DFT results

| Formula | Symmetry | System | Theory | Remark | Result | measured |
|---|---|---|---|---|---|---|
| In<sub>2</sub>GaAsP<sub>2</sub> | I-4m2 | - | r²SCAN+SOC | - | heat of formation -0.40 eV per atom | - |
| Be | P63/mmc | - | r2SCAN meta-GGA | - | lattice parameter a 2.260 Å; c-axis lattice parameter 3.577 Å; crystallographic density D<sub>x</sub> 1.891 g/cm³; average nearest-neighbour interatomic distance 2.214 Å; mean interatomic distance between beryllium and its 12 nearest neighbouring atoms 2.237 Å | a = 2.286, c = 3.584 Å (hcp, 298 K, average of several determinations, x-ray diffraction), density = 1848 kg/m³ (standard conditions) |
| Ti4Ta4SiGe3 | Amm2 | +1.2% biaxial strain in the (100) plane | MACE-MPA-0 (machine-learned potential) | - | strain energy E<sub>s</sub> 5.375 meV/atom; mean in-plane stress (negative in compression) 4.089 GPa | - |
| Zn4InGaO7 | P63/mmc | -3.6% biaxial strain in the (11-20) plane | HSE06 hybrid DFT | - | calculated E<sub>g</sub> (direct) 2.824 eV | - |
| AsBr5K2 | No. 5 | - | r2SCAN meta-GGA | - | crystallographic density D<sub>x</sub> 2.783 g/cm³; average nearest-neighbour interatomic distance 2.747 Å; lattice parameter a 13.85 Å; unit cell dimension b 6.183 Å; c-axis lattice parameter 9.090 Å; lattice parameter β (conventional cell) 122.1 ° | - |
| silver aluminum sulfide AgAlS<sub>2</sub> | P-4m2 | - | HSE06 hybrid DFT | - | heat of formation -0.86 eV per atom | - |
| ordered MgHf<sub>0.5</sub>Zr<sub>1.5</sub>In<sub>3</sub> | I4mm | - | TM | - | average volume per atom 21.5 Å^3/atom | - |
| Sc<sub>2</sub>LaCu intermetallic | P4mm | - | HSE06 hybrid DFT | without LO-TO splitting | ω<sub>max</sub>(Γ) 212 cm-1 | - |
| Ti<sub>5</sub>Cu<sub>3</sub> intermetallic | P4/mmm | - | HISS | - | calculated band-gap energy 0.00 eV | - |
| barium chloride BaCl<sub>2</sub> | P-62m | - | DFT-LDA | - | one-third of the trace of the high-frequency dielectric tensor 3.356; orientationally averaged refractive index in the long-wavelength limit 1.832; linear birefringence (e-ray index minus o-ray index) -0.024 | BaCl2 (monoclinic): refractive index = 1.736 (at 589 nm) |
| Ir5GaAl4 | P4/mmm | - | PET-MAD-S 1.6 (machine-learned potential) | - | bulk modulus B<sub>0</sub> 204 GPa | - |
| ordered KNa<sub>0.5</sub>Li<sub>0.5</sub>ZnS<sub>2</sub> | C222 | - | PET-OMAD-S (machine-learned potential) | - | heat of formation -1.03 eV per atom | - |
| zinc tin sulfide ZnSnS<sub>2</sub> | C2/m | - | HSE06 hybrid DFT | doubtful | average electron effective mass 0.17 mₑ | - |
| titanium chromium selenide TiCr<sub>5</sub>Se<sub>6</sub> | P-31m | - | MACE-MPA-0 (machine-learned potential) | - | Debye temperature from elastic constants 244.6 K | - |
| WAgGa intermetallic | P4/nmm | - | r2SCAN meta-GGA | - | heat of formation 0.11 eV per atom | - |
| B<sub>2</sub>NP | Pmn2<sub>1</sub> | at 3 GPa | r2SCAN meta-GGA | - | lattice parameter a 2.867 Å; unit cell dimension b 5.046 Å; c-axis lattice parameter 4.723 Å; crystallographic density D<sub>x</sub> 3.237 g/cm³; average nearest-neighbour interatomic distance 1.675 Å; shortest N–neighbor distance in the first coordination shell 1.577 Å | - |
| Ba2GeO4 | Fddd | - | SevenNet-l3i5 (machine-learned potential) | without LO-TO splitting | ω<sub>max</sub>(Γ) 673 cm-1 | - |
| scandium gallium fluoride ScGaF<sub>6</sub> | Fm-3m | - | PET-MAD-S 1.6 (machine-learned potential) | - | lowest optical phonon frequency at Γ (imaginary shown as negative) -56.55 cm-1 | - |
| Ca<sub>4</sub>Cl<sub>5</sub>F<sub>3</sub> | Pm | - | GGA-PBEsol | - | one-third of the trace of the high-frequency dielectric tensor 3.082; orientationally averaged refractive index in the long-wavelength limit 1.756 | - |
| SrIn2O4 | Pnma | -2% biaxial strain in the (010) plane | M05 | - | calculated E<sub>g</sub> (direct) 4.579 eV | unstrained SrIn2O4 (orthorhombic, Pnma): band gap = 3.67 eV (powder, diffuse reflectance) |
| ordered Mg<sub>0.5</sub>Hg<sub>0.25</sub>Zn<sub>0.25</sub>Se | I-42m | - | HISS+SOC | - | calculated E<sub>g</sub> (direct) 2.402 eV; hole effective mass (harmonic mean over directions) 0.357 mₑ | - |
| strontium palladium hydride SrPdH<sub>6</sub> | R-3m | -2.25% uniaxial strain along [0001] | r2SCAN meta-GGA | - | calculated E<sub>g</sub> (direct) 2.878 eV | - |
| La2PtRuSi6 | No. 38 | - | SOGGA | - | N(E) within ~0.4 eV of E<sub>F</sub> 0.327 states/eV per atom; mixing enthalpy with respect to I4mm LaPtSi<sub>3</sub> and I4mm LaRuSi<sub>3</sub> -13.93 meV/atom | - |
| gold copper gallium oxide AuCuGa<sub>2</sub>O<sub>4</sub> | P-6m2 | at 4 GPa | HSE06 hybrid DFT | - | average volume per atom 11.3 Å^3/atom | - |